Within r2SCAN+rVV10, rhombohedral SnBiAsTe (R-3m) is found to have a mean atomic volume of 29 Å³/atom.

Within r2SCAN meta-GGA, tetragonal Zn2SiS4 (I-42m) is found to have a mean atomic volume of 21 Å³/atom.

Within r2SCAN meta-GGA, cubic SrCaPb (F-43m) is found to have a mean atomic volume of 40 Å³/atom. In experiments on SrCaPb (Pnma), the volume is 35.84 Å³/atom (diffraction).

HfSiTe (P4/nmm) was studied in DFT (PBE), where its mean atomic volume equals 23 Å³/atom. In the lab, HfSiTe (P4/nmm) shows a volume of 21.84 Å³/atom (diffraction).

Within r2SCAN+U, monoclinic Sr2HoWO6 (C2/m) is found to have a mean atomic volume of 14 Å³/atom.

Within DFT (PBE), orthorhombic Li3Si (Cmmm) is found to have a mean atomic volume of 16 Å³/atom.

tetragonal VBO4 (I-4) was studied in r2SCAN+rVV10, where its mean atomic volume equals 13 Å³/atom.

orthorhombic Co2O3 (Immm) (NM calculation) was studied in r2SCAN+U, where its mean atomic volume equals 9 Å³/atom.

EuYO3 (P3m1) was studied in r2SCAN meta-GGA, where its mean atomic volume equals 14 Å³/atom.

orthorhombic Na2S (Pnma) was studied in r2SCAN+rVV10, where its mean atomic volume equals 21 Å³/atom. Experiment gives Na2S (Fm-3m) a volume of 23.39 Å³/atom (diffraction).

orthorhombic Na2Ca2(CO3)3 (Amm2) was studied in r2SCAN meta-GGA, where its mean atomic volume equals 12 Å³/atom. Measurements on it find a volume of 12.12 Å³/atom (diffraction).

Within r2SCAN meta-GGA, Hf6Ti2P (P-62m) (no spin) is found to have a mean atomic volume of 20 Å³/atom.

double perovskite Sr2NiIrO6 (P21/c) was studied in r2SCAN+U, where its mean atomic volume equals 12 Å³/atom.

Within r2SCAN+rVV10, cubic CdPoO3 (P213) is found to have a mean atomic volume of 15 Å³/atom.

cubic LuW (Fd-3m) was studied in r2SCAN meta-GGA, where its mean atomic volume equals 20 Å³/atom.

Within r2SCAN meta-GGA, Mn2Co6C (Pm-3m) is found to have a mean atomic volume of 11 Å³/atom.